{"compound": "BiSbF", "space_group": "P-1", "method": "r²SCAN+rVV10", "volume [Å³ per atom]": 24.9}
{"compound": "LiMgRhH6", "space_group": "F-43m", "method": "r2SCAN", "volume [Å³ per atom]": 7.9}
{"compound": "CrReO4", "space_group": "P-1", "measured": "CrReO4 (C2/m): volume 10.23 Å³/atom (diffraction)", "method": "r²SCAN+U", "volume [Å³ per atom]": 10.2}
{"compound": "CaNiAu5As3", "space_group": "Pmn21", "method": "r2SCAN", "volume [Å³ per atom]": 19.1}
{"compound": "Zn3InAlN4", "space_group": "Pc", "method": "r2SCAN", "volume [Å³ per atom]": 12.2}
{"compound": "V5Si3", "space_group": "I4/mcm", "measured": "volume 13.21 Å³/atom (diffraction)", "method": "r2SCAN", "volume [Å³ per atom]": 12.8}
{"compound": "Th2Fe2In", "space_group": "I4/mmm", "method": "r2SCAN", "volume [Å³ per atom]": 23.4}
{"compound": "Cs2Ag2HgAs2", "space_group": "C2/m", "system": "spin polarization neglected", "method": "r²SCAN+rVV10", "volume [Å³ per atom]": 38.6}